In the lab, CdCu2Se4Sn (I-42m) shows a volume of 24.26 Å³/atom (diffraction).
Q: What does r²SCAN give for stannite CdCu2Se4Sn?
A: The atomic volume is 25 Å^3/atom.

Q: What does GGA-PBEsol give for AlGaInO6Sc (space group Cm, No. 8)?
A: The atomic volume is 12 Å^3/atom.

Q: What does GGA-PBE give for Ni2GeSi (space group P21/m)?
A: The atomic volume is 13 Å^3/atom.

Task: estimate the r²SCAN result for Ga3InN4 (space group P3m1, No. 156).
Answer: atomic volume 12 Å^3/atom

Q: What does GGA-PBEsol give for O10Ta3V (space group Pm, No. 6) (at 5 GPa)?
A: The atomic volume is 13 Å^3/atom.

Task: estimate the MACE-MPA-0 (machine-learned potential) result for InO3Sc (space group P63/mmc, No. 194) (+1% equibiaxial strain in (0001)).
Answer: atomic volume 13 Å^3/atom

Task: estimate the GGA-PBEsol result for Al7As2P3Sb2 (space group R3m, No. 160) (-3% equibiaxial strain in (0001)).
Answer: atomic volume 23 Å^3/atom

Experiment gives unstrained CrO4V (Cmcm) a volume of 11.38 Å³/atom (diffraction).
Task: estimate the PET-OMat-S (machine-learned potential) result for CrO4V-III (+2.4% equibiaxial strain in (010)) (remark: not the ground state).
Answer: atomic volume 13 Å^3/atom

Experiment gives In2O3 (R-3c) a volume of 12.61 Å³/atom (diffraction).
Q: What does r²SCAN give for In2O3 (space group Pbcn)?
A: The atomic volume is 12 Å^3/atom.

Task: estimate the EAM (force field) result for Cu2Fe (space group Fm-3m, No. 225).
Answer: atomic volume 15 Å^3/atom

In the lab, unstrained Mo6S8Sn (R-3) shows a volume of 18.54 Å³/atom (diffraction).
Q: What does GGA-PBEsol give for Mo6S8Sn Chevrel phase (+0.8% uniaxial strain parallel to [0001])?
A: The atomic volume is 18 Å^3/atom.

Q: What does MACE-MPA-0 (machine-learned potential) give for LaMgO4Y (space group I4mm, No. 107)?
A: The atomic volume is 13 Å^3/atom.